Within GGA-PBE, NbReS4 (space group P-6m2) is found to have a mean density of states in a window of roughly ±0.2 eV centred on EF of 0.775 states/eV per atom.

tetragonal HfCoNiSi2 (space group I-4m2) was studied in GGA-PBE, where its ΔEf equals -0.74 eV atom⁻¹.

Within HSE, tetragonal Cs2LiGaCl6 (space group P4/mmm) is found to have a computed smallest valence-to-conduction band gap at the same k-point of 2.249 eV.

L12 Au3Cu ((001) in-plane biaxial strain of +1%) was studied in GGA-PBE, where its calculated density equals 16.34 g/cm³, its average nearest-neighbor distance ⟨dNN⟩ equals 2.854 Å, its shortest bond length from Cu to its first coordination sphere equals 2.854 Å, its longest Cu–X distance (X = first-shell neighbor) equals 2.889 Å and its strain along the (001) plane normal equals -1.470 %.

Within rev-vdW-DF2, monoclinic MnBiS3 (space group C2/m) is found to have a CBM effective mass of 0.57 m0.

Within r²SCAN, hexagonal perovskite RbNiCl3 ((0001) in-plane biaxial strain of -2.25%) is found to have a volume of 24.0 Å^3/atom. In experiments on unstrained RbNiCl3 (P63/mmc), the volume is 24.74 Å³/atom (diffraction).

Within HSE, orthorhombic Sr2BiTaO6 (space group Pmm2) is found to have a computed band-gap energy of 2.71 eV.

Within r²SCAN, orthorhombic PdNi (space group Pmmn) (ferromagnetic order) is found to have a net spin moment of 0.58 μ_B/atom.

hexagonal Pt2Sb3 (space group P6_3/mmc) was studied in PET-OMAD-S (machine-learned potential), where its ΔEf equals -0.33 eV atom⁻¹.

hexagonal Hf3Bi2S3 (space group P-62m) was studied in MACE-MPA-0 (machine-learned potential), where its bulk modulus B0 equals 66 GPa.

Within optB88-vdW, KF (space group Fm-3m) (at 8 GPa) is found to have a computed smallest valence-to-conduction band gap at the same k-point of 7.173 eV. As measured, KF (Fm-3m) at ambient pressure has a band gap of 11.0 eV.

Within HSE06@PBE, tetragonal PbSi5N8 (space group I-4) is found to have a computed band-gap energy of 3.51 eV.